Benchmark for C10H22Cl2CuN2O8S2 (P-1)

Volume
- calculated, r2SCAN+rVV10: 9.1 Å³/atom
- experiment: 9.43 Å³/atom (100 K, diffraction)